Simulation summary

Q: What does B1WC give for Zn3PI3 (Pm, #6)?
A: The calculated energy gap is 2.93 eV.

Task: estimate the GGA-PBEsol result for ordered Sc0.25Al0.75N (R3m, #160) (ε_biax = +1.5% in the (0001) plane, all other strains zero).
Answer: calculated energy gap 2.96 eV

Q: What does PBEsol+DMFT give for Ta2V3Al (R-3m)?
A: The calculated energy gap is 0.00 eV.

Q: What does r²SCAN give for CdHgZn2TeSe3 (Cm, #8)?
A: The calculated energy gap is 0.70 eV.

Task: estimate the B3LYP+SOC result for ZrMnCoGe (F-43m, #216) (under biaxial strain of +3% in the (001) plane).
Answer: calculated energy gap 1.16 eV

Q: What does HISS give for BeS (beryllium monosulfide) (P4_2/mnm, #136)?
A: The calculated energy gap is 4.77 eV.
As measured, BeS (F-43m) has a band gap of 5.5 eV.

Task: estimate the r2SCAN0 result for ordered Sc0.75In0.25N (I4/mmm, #139) (+2% strain along [001], no Poisson relaxation).
Answer: calculated energy gap 2.57 eV

Task: estimate the MS1 result for CdGaSbTe (R3m, #160) (remark: doubtful: the gap is so narrow that the bands may be crossed or inverted).
Answer: calculated energy gap 0.02 eV

Q: What does HSE06 give for MgPb2SSe2 (Cmc2_1, #36)?
A: The calculated energy gap is 1.75 eV.

Task: estimate the HSE06 result for Ba2IrO4 (I4/mmm, #139) (-1.5% strain along [110], no Poisson relaxation).
Answer: calculated energy gap 0.00 eV
In experiments on Ba2IrO4 (I4/mmm), the band gap is 0.11 eV (film, 295 K, optical absorption edge).

Task: estimate the HSE06 result for CdPb3Te4 (Pmm2, #25).
Answer: calculated energy gap 0.54 eV

Q: What does DD-RSH-CAM+SOC give for Bi3InS6 (R3m, #160) (under biaxial strain of +4.5% in the (0001) plane)?
A: The calculated energy gap is 0.63 eV.

Task: estimate the MS2 result for SnSi6C (P-42m, #111) (under biaxial strain of -2.4% in the (001) plane).
Answer: calculated energy gap 0.00 eV

Task: estimate the r²SCAN result for KAgSe (P63/mmc).
Answer: calculated energy gap 0.55 eV

Q: What does HSE06 give for Li2TlInI4 (P2/m, #10)?
A: The calculated energy gap is 2.30 eV.

Task: estimate the HSE06 result for CaAg4P2 (Cmmm) (-0.8% biaxial strain in the (001) plane).
Answer: calculated energy gap 0.00 eV

Q: What does HISS+SOC give for SrPdAu4 (P-6m2, #187)?
A: The calculated energy gap is 0.00 eV.

Q: What does HSE06 give for HfAg2Au (I4/mmm, #139) (lattice fixed to that of TiAg2Au) (remark: doubtful: it relaxed to a cell whose proportions differ from the given one's by over 8%)?
A: The calculated energy gap is 0.00 eV.

Task: estimate the HSE06+D3(BJ) result for HfSn2S4Se2 (Cm, #8).
Answer: calculated energy gap 1.11 eV

Task: estimate the r2SCAN-L result for FrPtF6 (R-3m, #166) (under biaxial strain of -1% in the (0001) plane).
Answer: calculated energy gap 0.00 eV

Task: estimate the r2SCAN+D3(BJ) result for cyclohexasulfur (elemental sulfur) (P = 0.5 GPa).
Answer: calculated energy gap 2.09 eV
When S (Fddd) at ambient pressure is measured, the band gap is 2.65 eV (direct).

Task: estimate the GGA-PBEsol result for CaGeAs2O8 (C2/m, #12).
Answer: calculated energy gap 2.69 eV

Task: estimate the r2SCAN+rVV10 result for Zr5Co (P4/mmm, #123) (shear strain of +4.5% between the [100] and [001] directions).
Answer: calculated energy gap 0.00 eV

Q: What does HSE06 give for HfNb2Mo (P4/mmm, #123)?
A: The calculated energy gap is 0.00 eV.